Computed values

r2SCAN meta-GGA run on Ti5VRh6 [Immm] finished: bulk modulus B = 205 GPa
r2SCAN meta-GGA run on ZrSiSb [P4/nmm] finished: bulk modulus B = 112 GPa
r2SCAN meta-GGA run on Ti₅Rh₄Pt [P4/mmm] finished: bulk modulus B = 195 GPa
r2SCAN meta-GGA run on Ti₆C₂N [P4₂/mnm] finished: bulk modulus B = 202 GPa
r2SCAN meta-GGA run on BaMgZnAl₂ [Imm2] finished: bulk modulus B = 46 GPa
r2SCAN meta-GGA run on CuMoC₂O₄NH₅ [P-1] finished: bulk modulus B = 31 GPa
r2SCAN meta-GGA run on Ca₂PdAu [P4/mmm] finished: bulk modulus B = 58 GPa
r2SCAN meta-GGA run on Mn₃Ni₂₀P₆ [Fm-3m] finished: bulk modulus B = 199 GPa
r2SCAN meta-GGA run on AgZn₂GaO₄ [I-42m] finished: bulk modulus B = 136 GPa
r2SCAN meta-GGA run on La₄RhCu [P2₁/m] finished: bulk modulus B = 36 GPa
r2SCAN meta-GGA run on ZrIn₃ [I4/mmm] finished: bulk modulus B = 84 GPa
r2SCAN meta-GGA run on Y₂CuAl₃ [Cm] finished: bulk modulus B = 82 GPa
r2SCAN meta-GGA run on hexagonal tricobalt nitride finished: bulk modulus B = 203 GPa
r2SCAN meta-GGA run on Sc8P4S3 [C2/m] finished: bulk modulus B = 94 GPa
r2SCAN+rVV10 run on B1 lead selenide finished: bulk modulus B = 55 GPa; vs expt.: bulk modulus = 47.9 GPa (rock salt, 298 K, high-pressure neutron powder diffraction)
r2SCAN meta-GGA run on BaYBO4 [P21/m] finished: bulk modulus B = 81 GPa
r2SCAN meta-GGA run on SmFeSi [P4/nmm] finished: bulk modulus B = 86 GPa
r2SCAN+U run on Y₄CoCr₃O₁₂ [P-1] finished: bulk modulus B = 205 GPa
r2SCAN meta-GGA run on Ca₁₀(AsO₄)₆S [P-3] finished: bulk modulus B = 83 GPa
r2SCAN meta-GGA run on Sr₄Bi₂O₉ [P2₁/c] finished: bulk modulus B = 105 GPa
r2SCAN meta-GGA run on AgCu₂F₆ [P2₁/c] finished: bulk modulus B = 68 GPa
r2SCAN meta-GGA run on GdCd₃ [P6₃/mmc] finished: bulk modulus B = 61 GPa
r2SCAN meta-GGA run on CaMgAu₂ [R-3m] finished: bulk modulus B = 48 GPa
r2SCAN+rVV10 run on AgScTe₂ [P2/m] finished: bulk modulus B = 46 GPa